[PBE] Ni₂Pt [I4/mmm], +1.6% uniaxial strain along [110]: lattice constant a = 2.701 Å, lattice constant c = 10.42 Å, density = 13.65 g/cm³, mean distance to the nearest neighbour = 2.514 Å, shortest distance from Ni to its first shell of neighbours = 2.458 Å, longest distance from Ni to its first shell of neighbours = 2.701 Å
[PBE] CuSmLaO₄ [I4mm]: lattice constant a = 3.970 Å, lattice constant c = 12.33 Å, density = 7.122 g/cm³, mean distance to the nearest neighbour = 2.192 Å
[PBE] Cu₂CsBr₃ [Cmcm]: lattice constant a = 10.66 Å, lattice constant b = 13.72 Å, lattice constant c = 5.329 Å, density = 4.255 g/cm³, mean distance to the nearest neighbour = 2.680 Å; vs experimental value: a = 9.871, b = 12.348, c = 5.813 Å (diffraction, on the paper's own axes)
[PBE+U] LiCrVO5 [Pmn21]: lattice constant a = 3.439 Å, lattice constant b = 4.847 Å, lattice constant c = 12.01 Å